DFT results

CaZn2S3 (No. 12)
functional: PET-OMat-S (machine-learned potential)
remark: without LO-TO splitting
highest Γ-point phonon frequency: 287 1/cm

TlFeSe2 (No. 12), -2% uniaxial strain along [010]
functional: HSE
remark: not the ground state; doubtful
volume: 25.9 Å3/atom
measured: unstrained TlFeSe2 (C2/m): volume 25.75 Å³/atom (diffraction)